Within DFT (r2SCAN), ScAlTa2O8 (space group Cmmm, #65) is found to have a formation energy per atom of -3.3 eV/atom.
Within PET-OMat-S (machine-learned potential), Ti2NbC2 (space group C2/c, #15) is found to have a formation energy per atom of -0.7 eV/atom.
Within DFT (r2SCAN), YRu (space group P63/mmc, #194) is found to have a formation energy per atom of -0.3 eV/atom.
Experiment gives Fe2P (P-62m) a formation enthalpy of -163 kJ/mol (298 K). Within SOGGA, Fe2P (space group I4/mcm, #140) is found to have a formation energy per atom of -0.4 eV/atom.
Pd2P (space group Fm-3m) was studied in OFR2, where its formation energy per atom equals -0.4 eV/atom.
CsK2P (space group Fm-3m, #225) was studied in DFT (r2SCAN), where its formation energy per atom equals -0.3 eV/atom.
Within MACE-MPA-0 (machine-learned potential), Hf2SnSiO8 (space group I-4m2, #119) is found to have a formation energy per atom of -2.9 eV/atom.
Measurements on ZrSi (phase not stated) find a formation enthalpy of -147.8 kJ/mol, or -0.7659 eV/atom. Within DFT (r2SCAN), beta-ZrSi is found to have a formation energy per atom of -1.0 eV/atom.
Within DFT (r2SCAN), ordered HfGa0.5Al0.5 (space group Fm-3m, #225) is found to have a formation energy per atom of -0.2 eV/atom.
Measurements on Mg2Pt (I4/mcm) find a formation enthalpy of -195.6 kJ/mol (powder, 298 K, solution calorimetry in tin). Mg2Pt (space group I4/mcm, #140) was studied in DFT (LDA) (remark: doubtful: it includes the strain energy of another functional's geometry), where its formation energy per atom equals -0.7 eV/atom.
Within hybrid DFT (HSE06), Zr4VWN6 (space group C2/m, #12) (remark: not the ground state) is found to have a formation energy per atom of -1.5 eV/atom.
Within MS0, TaMn4Os (space group F-43m, #216) is found to have a formation energy per atom of 0.0 eV/atom.